Simulation summary

CuKLi$_4$O$_2$Se [No. 123] by RS-DDH -> calculated smallest direct gap 3.533 eV
HgAg2I4 [I-42m] by HSE -> calculated smallest direct gap 2.341 eV; vs measured: HgAg2I4 (I-4): band gap 2.45 eV (nanostructure, diffuse reflectance)